DFT results

Within vdW-DF-cx, NbMo2Ir [Ama2] is found to have a density of states within about 0.2 eV of the Fermi level of 1.072 states/eV per atom. Within r²SCAN, Mg2Pt5Cu [I4/mmm] is found to have a density of states within about 0.2 eV of the Fermi level of 0.557 states/eV per atom. Within rMS-RPBEl, D03 GaFe3 (pressurized to 4 GPa) is found to have a density of states within about 0.2 eV of the Fermi level of 1.029 states/eV per atom, a mean Fermi velocity of 2.627 10⁵ m/s, a spin polarisation near the Fermi level of -55.86 % and a largest spin moment on one atom of 2.376 μB. When GaFe3 (Fm-3m) at ambient pressure is measured, the ordered moment is 1.7 μB (for Fe). Within HSE12s, ordered TaAs0.5P0.5 [R3m, #160] is found to have a density of states within about 0.2 eV of the Fermi level of 0.472 states/eV per atom and a mean Fermi velocity of 5.323 10⁵ m/s.